Simulation summary

| compound | space group | case | experimental value | functional | remark | result |
|---|---|---|---|---|---|---|
| LaPtGe2 | Cmcm | +3.6% uniaxial strain along [010] | - | SevenNet-l3i5 (machine-learned potential) | - | energy relative to the unstrained structure 5.864 meV per atom; uniaxial stress (tension positive) 2.384 GPa |
| ordered Ga0.25Al0.75P0.75As0.25 | R3m | on the lattice of GaAl3P3Sb | - | DFT (LDA) | - | directionally averaged hole effective mass (harmonic mean) 0.260 m_0; Voigt–Reuss–Hill shear modulus 47.17 GPa; E_Hill 113.9 GPa; elastic stiffness constant C11 134.8 GPa; elastic stiffness constant C12 33.66 GPa |
| CoAuPd4Sn6 | P-3m1 | - | - | MACE-MPA-0 (machine-learned potential) | - | B0 90 GPa |
| VNi3Se4 | P-42m | - | - | HSEsol | - | calculated band gap 0.00 eV |
| ordered CuGa0.5Al0.5S2 | I-4 | - | - | GLLB-SC | - | calculated band gap 2.89 eV |
| Ag3AuS2 | R32 | - | - | SG4 | - | formation energy 0.03 eV per atom |
| VS2H | R3m | +1% uniaxial strain along [1-100] | - | r²SCAN-L | - | directionally averaged hole effective mass (harmonic mean) 1.660 m_0 |
| sulfur dioxide | Aea2 | - | - | MACE-MPA-0 (machine-learned potential) | doubtful: it includes the strain energy of another functional's geometry | formation energy -1.21 eV per atom |
| NbCoNO | P4/nmm | - | - | RPA@r²SCAN | - | formation energy -0.72 eV per atom |
| hexagonal ditantalum nitride | P-31m | -1.5% biaxial strain in the (0001) plane | - | DFT (r2SCAN) | - | average DOS within approximately ±0.2 eV of the Fermi level 0.326 states/eV per atom; mean in-plane stress (negative in compression) -7.339 GPa |
| FeRh3Ni3 | I4mm | on the lattice of FeCo3Ni3 | - | DFT (r2SCAN) | - | average DOS within approximately ±0.2 eV of the Fermi level 1.019 states/eV per atom; degree of spin polarisation around EF -21.39 %; largest local magnetic moment (spin contribution) 2.860 μ_B |
| Ir3CuAl4 | P2/m | - | - | MACE-MPA-0 (machine-learned potential) | - | volume per atom 13.8 A^3/atom |
| BaCuSbTe3 | P21/m | - | - | DFT (PBEsol) | - | formation energy -0.64 eV per atom |
| Ca3LaSe4 | Cmmm | on the lattice of Sr3LaSe4 | - | DFT (r2SCAN) | - | average DOS within approximately ±0.2 eV of the Fermi level 0.336 states/eV per atom |
| ordered Cd0.5Zn0.5Se | P3m1 | -3.6% biaxial strain in the (0001) plane, other dimensions held | unstrained Cd0.5Zn0.5Se (alloy, F-43m): band gap = 2.1 eV (experimental value quoted from Adachi's 2009 compilation) | hybrid DFT (HSE06) | - | calculated minimum direct band gap 1.563 eV |
| Li2MgSnTe4 | I-4 | - | - | hybrid DFT (HSE06) | - | calculated minimum direct band gap 2.212 eV; directionally averaged hole effective mass (harmonic mean) 0.457 m_0 |
| C4H10S | P1 | - | - | HSE06+D3(BJ) | - | effective mass of electrons 1.00 m_0 |
| PdCu2Si | I4/mmm | - | - | WC | - | average DOS within approximately ±0.2 eV of the Fermi level 0.305 states/eV per atom; Fermi-surface average of vF 7.988 10⁵ m/s |
| CsBrF6 | R-3m | - | CsBrF6 (R-3): volume = 17.48 Å³/atom (diffraction) | PET-MAD-S 1.6 (machine-learned potential) | - | volume per atom 18.5 A^3/atom |
| ordered Mg0.5Zn1.5PbTe3 | Pmm2 | - | - | DFT (PBEsol) | - | softest optical mode frequency at q = 0 (negative if unstable) -26.29 cm-1 |
| PbZn4S3Te2 | I4/mmm | on the lattice of PbCd4S3Te2 | - | MS-PBEl | - | average DOS within approximately ±0.2 eV of the Fermi level 0.177 states/eV per atom |
| Ba2RuPbS6 | P4/mmm | - | - | DFT (PBEsol) | - | net spin moment 0.30 μB/atom |
| RbLiCuAs | P21/m | - | - | DFT (r2SCAN) | - | effective mass of electrons 0.35 m_0 |
| YNiSn2 | Cmcm | - | - | DFT (r2SCAN) | - | calculated band gap 0.00 eV |
| Mn2Fe3Zn3 | Pmmm | - | - | PBEsol+DMFT | - | maximum dynamically screened moment of a d shell in the paramagnetic state 3.154 μ_B; maximum instantaneous local moment of a d shell 3.377 μ_B |
| Pb2CdI6 | P-31m | - | - | DFT (LDA) | - | directionally averaged hole effective mass (harmonic mean) 0.580 m_0 |
| Mg6Te5Se | C2/m | - | - | DFT (r2SCAN) | - | calculated band gap 1.08 eV |
| NaO2I | C2/c | - | - | DFT (PBEsol) | - | volume per atom 16.2 A^3/atom |
| Zn3CdHg2S6 | P1 | - | - | DFT (r2SCAN) | - | volume per atom 22.4 A^3/atom |
| WAlO4 | Cmmm | - | WAlO4 (C2/m): volume = 9.78 Å³/atom (diffraction) | DFT (PBEsol) | - | volume per atom 10.0 A^3/atom |
| V3Ga3Al2 | Pmmm | - | - | hybrid DFT (HSE06) | without LO-TO splitting | maximum zone-center phonon frequency (no LO-TO splitting) 352 cm-1 |
| Ta7Pd | Pm-3 | - | - | OFR2 | - | volume per atom 17.6 A^3/atom |